When rhombohedral C60 polymer (C) is calculated with r2SCAN+rVV10, the band gap pressure coefficient is -42.2 meV/GPa, the calculated band gap volume deformation potential is 1.63 eV and the bulk modulus (K) is 38.6 GPa. In experiments on C (diamond, Fd-3m), the pressure slope of the gap is 5 meV/GPa (indirect gap) and the bulk modulus is 442 GPa (ultrasonic measurement). We ran r2SCAN+rVV10 on rhombohedral Ge<sub>2</sub>SeS in R3m and found that its band gap pressure coefficient is -610 meV/GPa, its calculated band gap volume deformation potential is 8.46 eV and its bulk modulus (K) is 13.9 GPa. When orthorhombic ZrS<sub>3</sub> in Cmcm is calculated with r2SCAN+rVV10, the band gap pressure coefficient is -70.8 meV/GPa, the calculated band gap volume deformation potential is 2.48 eV, the calculated volume deformation potential of the minimum direct band gap is 2.44 eV and the bulk modulus (K) is 35.0 GPa. We ran r2SCAN meta-GGA on monoclinic SrZn<sub>2</sub>N<sub>2</sub> in C2/m and found that its band gap pressure coefficient is 42.1 meV/GPa, its calculated band gap volume deformation potential is -4.97 eV, its calculated volume deformation potential of the minimum direct band gap is -4.97 eV and its bulk modulus (K) is 118 GPa. When cubic Sr<sub>6</sub>Sn<sub>2</sub>NF in Fm-3m is calculated with r2SCAN+rVV10, the band gap pressure coefficient is -40.0 meV/GPa, the calculated band gap volume deformation potential is 1.71 eV, the calculated volume deformation potential of the minimum direct band gap is 1.71 eV and the bulk modulus (K) is 42.8 GPa. We ran r2SCAN meta-GGA on tetragonal Na<sub>2</sub>Al(OH)<sub>4</sub>Cl in P4/nmm and found that its band gap pressure coefficient is 84.6 meV/GPa, its calculated band gap volume deformation potential is -2.96 eV, its calculated volume deformation potential of the minimum direct band gap is -2.96 eV and its bulk modulus (K) is 35.1 GPa. We ran r2SCAN+rVV10 on WMo3Se8 in P-6m2 and found that its band gap pressure coefficient is -84.8 meV/GPa, its calculated band gap volume deformation potential is 3.29 eV, its calculated volume deformation potential of the minimum direct band gap is -1.31 eV and its bulk modulus (K) is 38.8 GPa. We ran r2SCAN meta-GGA on rhombohedral Ba<sub>2</sub>PrNbO<sub>6</sub> in R-3 (remark: 4f levels left out) and found that its band gap pressure coefficient is 19.7 meV/GPa, its calculated band gap volume deformation potential is -2.62 eV, its calculated volume deformation potential of the minimum direct band gap is -3.04 eV and its bulk modulus (K) is 133 GPa.